Calculated properties

KCu4AsS4 in P21, monoclinic
functional: BLYP
remark: it relaxed far from the starting structure
heat of formation: -0.43 eV/atom

FeSi-type OsSi
functional: optB86b-vdW
heat of formation: -0.32 eV/atom
experiment: formation enthalpy = -65.2 kJ/mol (298 K)

C15 GdIr2
functional: revPBE+D3
heat of formation: -0.78 eV/atom
experiment: formation enthalpy = -210 kJ/mol (powder, direct synthesis calorimetry)

YAl2 in Fd-3m, cubic
functional: revPBE
heat of formation: -0.53 eV/atom
experiment: formation enthalpy = -151 kJ/mol (298 K)